Calculated properties

crystal, symmetry, method, remark, energy of formation [eV/atom], measured
monoclinic CdPb₂O₂Cl₂, C2/m, r2SCAN+rVV10, -, -1.44, -
Nb2Rh2TlSb, I-42d, PBEsol, -, -0.30, -
Hf4Fe4Au2Rh2AlIn3, Fmm2, HSE06, doubtful, -0.45, -
monoclinic CuRu₄Ni₃, P2/m, r2SCAN, -, 0.21, -
CaHgGe, P4/nmm, LDA, -, -0.50, -
orthorhombic C₆H₂Cl₂N₂O, P2₁2₁2₁, rVV10, -, 0.00, -
tetragonal ReIr₈, I4/mmm, PET-OMat-S (machine-learned potential), -, -0.09, -
orthorhombic Ga₅Al₃PSb₇, Pmm2, r2SCAN, -, -0.25, -
trigonal Pb₃Nb₂ZrO₉, P-3m1, HSE06, -, -2.12, -
rhombohedral Sc₆TeO₁₂, R-3, PBEsol, -, -3.18, -
orthorhombic V₂Al, Fmmm, AM05, -, -0.15, -
tetragonal Ti₂Fe₂RhPtAl₂, P-4m2, r2SCAN, doubtful: it includes the strain energy of another functional's geometry, -0.71, -
cubic Zn₂Y, Fd-3m, SCAN, doubtful: it includes the strain energy of another functional's geometry, -0.43, "Zn2Y (Imma): formation enthalpy -143.8 kJ/mol, or -0.4968 eV/atom (powder, 298 K, zinc vapour pressure by dew point)"
monoclinic MgTiS₃, C2/c, MACE-MPA-0 (machine-learned potential), -, -1.18, -
trigonal LaTaN₂O, P3₂21, r2SCAN, -, -2.28, -
orthorhombic AgAuGa₂Se₄, Aem2, PET-MAD-S 1.6 (machine-learned potential), -, -0.42, -